Simulation summary

Experiment gives LiCoO2 (R-3m) a volume of 8.06 Å³/atom (diffraction).
Task: estimate the the RPA on the volume (on PBEsol's orbitals) result for layered LiCoO2 (space group R-3m).
Answer: volume by the RPA 8.11 Å³ per atom